## tetragonal CdNa2O2 [I4/mmm]
PBEsol+D3 results
atomic volume: 14.8 Å³ per atom

## orthorhombic Cd3Zn2Se2Te3 [Imm2], at 2 GPa
PBEsol results
remark: doubtful
static ε_r: 11.3

## orthorhombic PbGe2S6 [Fdd2]
r2SCAN results
remark: doubtful: this method may have relaxed the cell to another structure than the given one
one-third of the trace of the high-frequency dielectric tensor: 5.541

## orthorhombic Pt5Mn [Cmmm]
SOGGA results
atomic volume: 14.5 Å³ per atom

## hexagonal Sr3Ca3As4P2 [P-62m]
r2SCAN results
formation energy from the elements: -1.27 eV/atom

## rhombohedral LiSbSe2 [R-3m]
HSE06 results
calculated VBM–CBM gap: 1.09 eV

## trigonal Al3InSc2N6 [P-3m1]
LDA results
calculated lowest direct band-gap energy E_dir: 1.811 eV

## orthorhombic SrO2 [Immm], -1% uniaxial strain along [100]
MACE-MPA-0+D3(BJ) (machine-learned potential) results
atomic volume: 15.3 Å³ per atom
experimental value: unstrained SrO2 (I4/mmm): volume = 13.76 Å³/atom (diffraction)

## hexagonal ZnAgAl [P-6m2]
LAK results
atomic volume: 17.2 Å³ per atom

## hexagonal RhP [P6_3/mmc]
MACE-MPA-0 (machine-learned potential) results
remark: without LO-TO splitting
maximum zone-center phonon frequency (no LO-TO splitting): 294 cm⁻¹

## chalcopyrite ZnSiP2 [I-42d]
HLE17 results
calculated lowest direct band-gap energy E_dir: 2.358 eV
experimental value: smallest direct gap = 2.98 eV (chalcopyrite, A transition, pseudodirect material)

## InAl3N3As [R3m], -0.75% biaxial strain in the (0001) plane
r2SCAN results
calculated VBM–CBM gap: 0.00 eV

## tetragonal HgTl2SiSe4 [I-42m], +3% biaxial strain in the (100) plane, other dimensions held
HSE06 results
calculated lowest direct band-gap energy E_dir: 1.648 eV
strain energy per atom: 9.867 meV per atom
average of the two in-plane principal stresses (tension taken as positive): 1.758 GPa

## trigonal Ga5In3As8 [P3m1]
PBEsol results
remark: without LO-TO splitting
maximum zone-center phonon frequency (no LO-TO splitting): 260 cm⁻¹

## rhombohedral NiTiSi4 [R-3m]
PBEsol results
elastic stiffness coefficient c33: 301.8 GPa
elastic stiffness coefficient c44: 107.9 GPa
direction-averaged Drude plasma frequency: 3.164 eV
ρ × λ (directional average): 21.44 10⁻¹⁶ Ω m²
ρ_0λ within the basal plane: 25.30 10⁻¹⁶ Ω m²
isotropic Poisson ratio (VRH): 0.261

## rhombohedral Bi2Ba3Se6 [R-3m], on the lattice of Sr3Bi2Se6
rVV10 results
minimum optical phonon frequency ω_min at the Γ point (imaginary modes negative): 31.30 cm⁻¹